DFT results

Calculations on VRuAs (space group F-43m) with r²SCAN yield a static dielectric constant of 45.0.
Calculations on Li2NbSbO6 (space group C2) with r²SCAN yield a static dielectric constant of 15.4.
With r²SCAN, we obtain for Lu2WO3F6 (space group P3c1) a static dielectric constant of 8.0.
Calculations on Na3Li4Zn3Cl13 (space group P63) with PBEsol yield a static dielectric constant of 5.9.
Calculations on K3TbCl6 (space group R3) with r²SCAN yield a static dielectric constant of 5.3.
With r2SCAN+D4, we obtain for ordered LiI0.5Br0.5 (space group P4mm) a static dielectric constant of 5.6.
With r2SCAN+rVV10, we obtain for Zn3PI3 (space group Pm) a static dielectric constant of 8.8.
With r2SCAN+rVV10, we obtain for NaCuZrS3 (space group Cmcm) a static dielectric constant of 35.9.
Calculations on HfNF (space group Pmmn) with r2SCAN+D4 yield a static dielectric constant of 23.0.
Experiment gives NaNbO3 (Pbcm) a static permittivity of 209 (approximate value). With r²SCAN, we obtain for N-phase sodium niobium oxide a static dielectric constant of 39.6.
Calculations on Ba3Br5F (space group Amm2) with r2SCAN+rVV10 yield a static dielectric constant of 11.2.
Experimentally, NdTaO4 (M-type fergusonite, I2/a, C2/c) has a static permittivity of 18.7 (ceramic, 300 K, infrared reflectivity fit). Calculations on neodymium tantalate (space group P21/c) with r²SCAN yield a static dielectric constant of 39.9.
With r²SCAN, we obtain for lithium sodium sulfate (space group I-4) a static dielectric constant of 4.4.
With r2SCAN+rVV10, we obtain for Mg3Si6P8 (space group P4332) a static dielectric constant of 10.9.
With LDA, we obtain for Sc2ZrO5 (space group P-1) a static dielectric constant of 20.0.
With r²SCAN, we obtain for elpasolite Rb2NaScF6 a static dielectric constant of 7.2.